CsLuAsBr in #187, O$_{\mathrm{i}}$ (q = 0) center, calculated in a cell of 32 atoms / GGA-PBEsol / largest shift of a host atom 1.767 Å
GeBiSbTe4 in R3m, Ge-site Ga, 1 out of 4 / DFT-LDA (remark: doubtful: it includes the strain energy of another functional's geometry) / substitution energy -0.16 eV
chalcopyrite LiInTe$_2$(1 1 0) surface in #122, 4.6 Å thick layer / rev-vdW-DF2 / ionization potential 5.70 eV
TiGeO4 in Cmmm, (010) surface, 12.9 Å film / GGA-PBE / electron affinity 6.63 eV
CuPt-ordered In$_2$AsSb, Sn$_{\mathrm{In}}$ center (next to 3 As and 1 Sb), site fraction 1/14 / GGA-PBE / density of states within about 0.4 eV of the Fermi level 0.105 states/eV per atom
Fe in #225, Cu$_{\mathrm{Fe}}$ center, site fraction 1/27 / GGA-PBEsol (remark: doubtful) / density of states within about 0.4 eV of the Fermi level 1.590 states/eV per atom
MnSb$_2$F$_{12}$, two-dimensional crystal / GGA-PBEsol / ionization potential 7.87 eV
3C-SiC(1 1 0) surface in #216, hydrogen-terminated film, 10.8 Å thick / GGA-PBE / ionization potential 5.02 eV
TaTi3Si4 in Pmmm, neutral Si vacancy (site 2 of 2), 32-atom cell / GGA-PBE / density of states within about 0.4 eV of the Fermi level 0.678 states/eV per atom
Hf$_2$ZrTiO$_8$ in #111 / SCAN (remark: doubtful: it includes the strain energy of another functional's geometry) / energy of mixing from HfZrO4 and HfTiO4 in the Pban structure -9.024 meV/atom
SnSi$_{11}$ in #1 / GFN1-xTB (tight binding) / computed band gap 0.41 eV
AlGa$_5$Se$_6$, two-dimensional crystal / PET-OMat-S+D3(BJ) (machine-learned potential) / formation energy -0.52 eV per atom
FeAlF5 in Immm, (100) surface, 5.4 Å film / vdW-DF-C09 / largest spin moment on one atom 3.725 μB
2H-CuScO$_2$(11$\bar{2}$0) surface, 4.8 Å thick layer / SevenNet-l3i5+D3(BJ) (machine-learned potential) / surface energy 1.41 J/m²
GaAs / revPBE / computed smallest direct gap 0.469 eV [experiment: band gap = 1.4 eV (cubic, 298 K)]
Cu$_2$As(1 0 0) surface in #129, 7.5 Å thick layer / GGA-PBE / computed band gap 0.00 eV
Ga$_4$SbP$_3$ in #215 / PET-OMat-S (machine-learned potential) / volume 23.0 Å³ per atom
BaSi(1 0 0) surface in #63, 9.9 Å thick layer / GGA-PBE / computed band gap 0.00 eV
Si4C3Ge in Cm / GGA-PBE / lattice constant a 12.38 Å / lattice constant b 3.222 Å / lattice constant c 5.800 Å / density 3.575 g/cm³ / mean distance to the nearest neighbour 1.969 Å / β of the conventional cell 117.5 °
W2Se3Te in C2/m, sheet, 2 layers / r2SCAN+D3(BJ) / hole mass (harmonic mean over directions) 0.423 m_e
NaCdO$_2$ in #166 / GGA-PBEsol / lattice constant a 3.292 Å / lattice constant c 16.41 Å
W$_4$Re(1 0 0) surface in #12, 12.9 Å thick layer / GGA-PBE / density of states within about 0.2 eV of the Fermi level 0.777 states/eV per atom
15R-ZnS, Au$_{\mathrm{Zn}}$ center (site 4 of 5), dopant: Au, 20% / GGA-PBE (remark: doubtful) / net spin moment of the cell 0.155 μB / largest spin moment on one atom 0.066 μB
rhombohedral GeTe(11$\bar{2}$0) surface, 4.2 Å thick layer / RPBE / ionization potential 4.50 eV
GaAlP$_2$ in #115, Ga$_{\mathrm{i}}$ (q = 0) center, 32-atom supercell, referenced to the pure elements / DFT-LDA (remark: doubtful: it includes the strain energy of another functional's geometry) / formation energy 3.28 eV
AlOCl in Pmmn / PBE+D3 / volume 15.1 Å³ per atom [experiment: volume = 16.71 Å³/atom (diffraction)]
TaNbP$_2$ in #7 / GGA-PBEsol / lattice constant a 4.690 Å / lattice constant b 4.690 Å / lattice constant c 6.113 Å / density 8.981 g/cm³ / mean distance to the nearest neighbour 2.513 Å / β of the conventional cell 112.6 °
Ge$_3$Si(11$\bar{2}$0) surface in #160, hydrogen-terminated film, 6.0 Å thick / GGA-PBE / ionization potential 4.67 eV
Nb2WMo2 in C2/m, (100) surface, 6.5 Å film / revPBE / work function 2.87 eV
Hf2ZrMoPb2 in Immm, (001) surface, 15.1 Å film / GGA-PBEsol / surface energy 0.65 J/m²
GeSi$_2$(1 0 0) surface in #12, hydrogen-terminated film, 11.8 Å thick / GGA-PBE / ionization potential 4.59 eV
Sn2Ge6S3Se5 in Pm, sheet, 1 layer / HSE06@PBE / ionization potential 4.92 eV